DFT results

Measurements on SbI3 (R-3) find a band gap of 2.1 eV (single crystal, 295 K, optical absorption). HSE06@PBE gives trigonal antimony(III) iodide a theoretical band gap E$_{g}$ of 2.58 eV. PET-OMat-S+D3(BJ) (machine-learned potential) gives Lu$_{2}$S$_{4}$Zn in Fd$\bar{3}$m (on the lattice of Lu2CdS4) a polycrystalline longitudinal sound velocity of 4.112 km/s, a polycrystalline shear wave velocity of 2.380 km/s and an elastic Debye temperature θ$_{D}$ of 273.7 K. DFT (PBE) predicts that NbTi2Si6 in C222 (-1.5% uniaxial strain along [010]) has a longest Si bond length in the first coordination shell of 3.313 Å and a ⟨ε$_{⊥}$⟩ of 0.182 %. Experimentally, Mn2Sn (P63/mmc) has a saturation moment per atom of 0.9 μB. revTPSS gives Ni2In-type Mn$_{2}$Sn in P6$_{3}$/mmc a total magnetic moment per atom of 2.03 Bohr magnetons per atom. DFT (PBE) gives Ba$_{2}$HgO$_{4}$Zn in P2 (+4.5% biaxial strain in the (100) plane) (remark: doubtful) a strain energy of 22.06 meV atom⁻¹. PW91 gives cubic titanium(IV) carbide a density of states within about 0.2 eV of the Fermi energy of 0.147 states/eV per atom. WC gives HfNiSi$_{2}$ in Pmn2$_{1}$ (+1.5% biaxial strain in the (001) plane) a density of states within about 0.2 eV of the Fermi energy of 0.299 states/eV per atom, a strain energy of 6.159 meV atom⁻¹ and a direction-averaged in-plane stress σ$_{ip}$ (positive for tension) of 4.532 GPa. DFT (PBE) predicts that Pb$_{3}$SeTe$_{2}$ in P$\bar{6}$m2 has a B$_{0}$ of 43 GPa. DFT (PBEsol) gives C$_{5}$TaTi$_{4}$ in R$\bar{3}$m (-1.5% biaxial strain in the (0001) plane) an atomic volume of 9.9 Å3/atom. DFT (PBEsol) predicts that InNa$_{5}$S$_{2}$Se$_{2}$ in P2$_{1}$ has a cell parameter a of 6.813 Å, a b lattice parameter of 9.097 Å, a length of lattice vector c of 7.898 Å, a ρ$_{calc}$ of 3.065 g/cm^3, a mean nearest-neighbor separation of 2.662 Å and a ∠(a, c) of the conventional cell of 90.11 degrees. As measured, InSe (phase not stated) has a band gap of 1.2 eV. PBE+D3 gives NaCl-type indium(II) selenide a theoretical band gap E$_{g}$ of 0.00 eV. EAM (force field) gives CoNi$_{2}$Pt in P2/m a lowest zone-centre optic mode frequency (negative when imaginary) of 98.35 cm⁻¹. DFT-LDA predicts that MoS$_{8}$WZr$_{2}$ in P3m1 (+1.5% uniaxial strain along [1-100]) (remark: doubtful) has a density of states within about 0.4 eV of the Fermi energy of 0.159 states/eV per atom. In experiments on unstrained Si3N4 (P31c), the optical gap is 5.6 eV (powder, diffuse reflectance edge). GFN1-xTB (tight binding) gives alpha-trisilicon tetranitride in P31c (+1.5% shear strain between [1-100] and [0001]) a theoretical band gap E$_{g}$ of 5.09 eV. DFT (PBEsol) predicts that C$_{3}$NbTaW in P3m1 (-2.25% uniaxial strain along [0001], other dimensions held) has a theoretical band gap E$_{g}$ of 0.00 eV. rVV10 predicts that Ge$_{2}$SbTe$_{5}$Y in P3m1 (P3m1 order with 30% unlike pairs) has a formation energy from the elements of -0.44 eV atom⁻¹.